DFT results

| compound | space group | case | functional | remark | result | experiment |
|---|---|---|---|---|---|---|
| In4P3Sb | Amm2, no. 38 | - | PET-MAD-S 1.6+D3(BJ) (machine-learned potential) | - | formation enthalpy -0.27 eV atom⁻¹ | - |
| SnSSe | - | sheet | DFT-PBEsol | doubtful | E_vac − E_VBM 6.12 eV | - |
| wurtzite SiGe | P6_3mc, no. 186 | -1.2% uniaxial strain along [0001] | GFN1-xTB (tight binding) | - | wavenumber of the lowest-lying optical phonon at the Brillouin zone centre (negative if imaginary) 60.57 cm⁻¹ | - |
| GaAl7 | R-3m, no. 166 | - | DFT-r2SCAN | doubtful: it includes the strain energy of another functional's geometry | formation enthalpy 0.02 eV atom⁻¹ | - |
| Sc3InN4 | C2/m | -0.8% biaxial strain in the (100) plane | DFT-PBE | - | unit-cell edge length a 10.72 Å; length of lattice vector b 3.213 Å; lattice constant c 5.547 Å; density 5.392 g/cm^3; average distance from each atom to its closest neighbor 2.235 Å; minimum first-shell distance around In 2.328 Å | - |
| fluorite-type Al2Pt | - | - | vdW-DF-cx | - | formation enthalpy -0.86 eV atom⁻¹ | formation enthalpy -252 kJ/mol (quoted from the de Boer and Pretorius compilations) |
| delta-WN | P-6m2 | - | DFT-r2SCAN | - | DOS near E_F (about ±0.2 eV) 0.491 states/eV per atom; average v_F 7.315 10⁵ m/s; G_H 181.2 GPa; E_VRH 472.4 GPa; C11 683.5 GPa; C12 196.3 GPa | WN (phase not stated): Young's modulus 390 GPa (single crystal) |
| K2Fe3SnF12 | C2/m | - | DFT-r2SCAN | - | largest atomic spin magnetic moment 3.710 μ_B | - |
| ReB2-type RuB2 | P63/mmc | - | DFT-PBE | - | DOS near E_F (about ±0.2 eV) 0.349 states/eV per atom | - |
| Nd2CuS4 | I4/mmm, no. 139 | - | SevenNet-0 (machine-learned potential) | - | C44 14.17 GPa; Poisson's ratio ν_H in the Hill approximation 0.384; polycrystalline longitudinal sound velocity 4.861 km/s; polycrystalline transverse sound velocity 2.107 km/s; Debye temperature from elastic constants 255.8 K | - |
| rubidium hexafluoroplatinate(IV) | P-3m1, no. 164 | - | DFT-PBE | without LO-TO splitting | highest phonon wavenumber at q = 0 (without LO–TO splitting) 550 cm⁻¹ | - |
| ThSi2 | Fm-3m | - | DFT-PBEsol | - | DOS near E_F (about ±0.2 eV) 0.749 states/eV per atom; total-energy difference E − E_I41/amd 883.1 meV/atom | - |
| MoNbN | P3m1, no. 156 | - | PET-OMat-S (machine-learned potential) | - | volume per atom 13.3 Å^3/atom | - |
| Fe2CoPtNi4 | Pmmm, no. 47 | +1.5% shear strain between [100] and [010] | LAK | - | net magnetization 1.42 Bohr magnetons per atom | - |
| Zn5Se2Te3 | Cm, no. 8 | - | WC | - | hole effective mass m_h* harmonically averaged over directions 0.204 m_0 | - |
| KPCO | R3m | - | DFT (LDA) | - | m_e* 0.75 m_0 | - |
| HfSnGe2O8 | Cmm2, no. 35 | - | DFT-PBEsol | - | largest O–ligand distance in the first coordination shell 2.080 Å | - |
| silver indium telluride | R-3m, no. 166 | - | DFT-PBEsol | without LO-TO splitting | highest phonon wavenumber at q = 0 (without LO–TO splitting) 129 cm⁻¹ | AgInTe2 (I-42d): highest zone-centre phonon 168 cm⁻¹ (far-infrared reflectivity) |
| lithium barium hydride | Pm-3m, no. 221 | - | LAK | - | volume per atom 13.3 Å^3/atom | - |
| C49 hafnium digermanide | - | - | LAK | - | DOS near E_F (about ±0.2 eV) 0.266 states/eV per atom | - |
| WReTe4 | Cm, no. 8 | - | rev-vdW-DF2 | - | density 9.397 g/cm^3; average distance from each atom to its closest neighbor 2.707 Å; unit-cell edge length a 14.85 Å; length of lattice vector b 3.406 Å; lattice constant c 6.254 Å; β (conventional cell) 100.4 deg | - |
| 4H-SiC | P63mc | - | GW (G0W0@PBE) | - | computed band gap 3.07 eV | band gap 3.26 eV (4H, 300 K) |
| Cd5S3SeTe | Imm2 | at 8 GPa | DFT-PBEsol | - | computed smallest direct gap 0.611 eV | - |
| NiSb | Fm-3m | - | DFT-PBEsol | - | DOS near E_F (about ±0.2 eV) 0.629 states/eV per atom; average v_F 8.904 10⁵ m/s; total-energy difference E − E_P63/mmc 291.9 meV/atom | - |